DFT results

Crystal	Space group	System	Method	Remark	Result	experiment
trigonal Sc2Ge2Se5	#164	-	rev-vdW-DF2	-	electron effective mass 0.24 mₑ	-
rhombohedral BiAsSTe2	#160	-	r²SCAN+D3(BJ)	-	formation enthalpy -0.1 eV/atom	-
LiGaSe2	Ama2	-	DFT-r2SCAN	doubtful: it includes the strain energy of another functional's geometry	configurational energy (I-42d ordering taken as zero) 61.63 meV per atom	-
Li2AuSn	F-43m	at 4.5 GPa	PET-OMat-S (machine-learned potential)	-	atomic volume 16 Å^3/atom	Li2AuSn (F-43m) at ambient pressure: volume 16.68 Å³/atom (diffraction)
trigonal Al2GaAsSb2	#156	-	DFT-PBE	without LO-TO splitting	highest Γ-point phonon frequency 324 cm⁻¹	-
W3S5Se	Cm	-	PBE+D3(BJ)	without LO-TO splitting	highest Γ-point phonon frequency 423 cm⁻¹	-
tetragonal Cu2MoTi	#99	-	EAM (force field)	doubtful: it relaxed to a cell whose proportions differ from the given one's by over 8%	wavenumber of the lowest-lying optical phonon at the Brillouin zone centre (negative if imaginary) 148.1 cm⁻¹	-
InB3Sb4	Pm	-	DFT-r2SCAN	-	DOS near EF (about ±0.2 eV) 0.143 states/eV per atom	-
SnSe	-	2D sheet, in-plane strain: +4.5%, biaxial	DFT-PBEsol	-	energy difference ΔE with respect to the unstrained lattice 29.84 meV per atom; avg. in-plane σ2D (tension > 0) 2.111 N/m	-
tetragonal Co3Rh3WMo	#115	-	SevenNet-0 (machine-learned potential)	-	compression modulus 224 GPa	-
rhombohedral ordered MgS0.375Se0.625	#160	-	DFT-r2SCAN	-	atomic volume 25 Å^3/atom	-
rhombohedral Ga4P2AsSb	#160	constrained to the In4P2AsSb lattice	GFN1-xTB (tight binding)	-	stiffness matrix element C44 21.89 GPa; polycrystalline Poisson's ratio ν (Hill average) 0.196; polycrystalline longitudinal sound velocity 3.756 km s⁻¹; polycrystalline transverse sound velocity 2.311 km s⁻¹; Debye temperature from elastic wave velocities 248.1 K	-